DFT results

orthorhombic CsSnSb (#62) by r2SCAN+rVV10 => average volume per atom 44.4 Å³/atom
trigonal Ba3CdIn2 (#164) by DFT-r2SCAN => average volume per atom 38.5 Å³/atom
tetragonal GeSiO4 (#82) by DFT-r2SCAN => average volume per atom 15.3 Å³/atom
cubic Na2ZnH4 (#227) by DFT-r2SCAN => average volume per atom 12.0 Å³/atom
rhombohedral Cs4Ti4Ge3O16 (#160) by r2SCAN+rVV10 => average volume per atom 18.2 Å³/atom
LuIr2B2 (I4/mmm) by DFT-r2SCAN => average volume per atom 13.1 Å³/atom
tetragonal BaPdH3 (#140) by DFT-PBEsol => average volume per atom 12.4 Å³/atom
tetragonal Sr4In2N (#141) by r2SCAN+rVV10 => average volume per atom 29.6 Å³/atom
TlCaCl3 (Pnma) by r2SCAN+rVV10 => average volume per atom 28.4 Å³/atom
rhombohedral Cu2ZrBr6 (#148) by r2SCAN+D4 => average volume per atom 27.3 Å³/atom
tetragonal Rh2IrH2 (#139) by DFT-r2SCAN => average volume per atom 9.3 Å³/atom
tetradymite-type Sb2Te2Se (#166) by vdW-DF3-opt2 => average volume per atom 30.7 Å³/atom; vs measured: volume = 30.32 Å³/atom (302 K, diffraction)
tetragonal NH4BF4 (#81) by r2SCAN+rVV10 => average volume per atom 9.8 Å³/atom; vs measured: NH4BF4 (Pnma): volume = 9.38 Å³/atom (diffraction)
triclinic GaNbOCl5 (#2) by r2SCAN+D4 => average volume per atom 27.4 Å³/atom
cubic BaNiH3 (#221) by DFT-r2SCAN => average volume per atom 11.3 Å³/atom
rhombohedral In3AsSe3 (#160) by HSE06+D3 => average volume per atom 26.6 Å³/atom
Al4SiC4 (I4/m) by DFT-r2SCAN => average volume per atom 11.6 Å³/atom; vs measured: Al4SiC4 (P63mc): volume = 11.20 Å³/atom (298 K, diffraction)
rhombohedral CaGa2As2 (#166) by DFT-r2SCAN => average volume per atom 22.9 Å³/atom
trigonal SrPb2Sn (#156) by DFT-r2SCAN => average volume per atom 31.2 Å³/atom
monoclinic K3OBr (#12) by vdW-DF-cx => average volume per atom 29.5 Å³/atom
Na5SnTe (P4/mmm) by DFT-r2SCAN => average volume per atom 29.7 Å³/atom
orthorhombic Mn2FeNiCu (#65) by DFT-r2SCAN => average volume per atom 12.5 Å³/atom
orthorhombic IrSiAs (#31) by DFT-r2SCAN => average volume per atom 16.3 Å³/atom
monoclinic Ca2TiSiO6 (#14) by DFT-r2SCAN => average volume per atom 10.1 Å³/atom; vs measured: Ca2TiSiO6 (Fm-3m): volume = 10.17 Å³/atom (diffraction)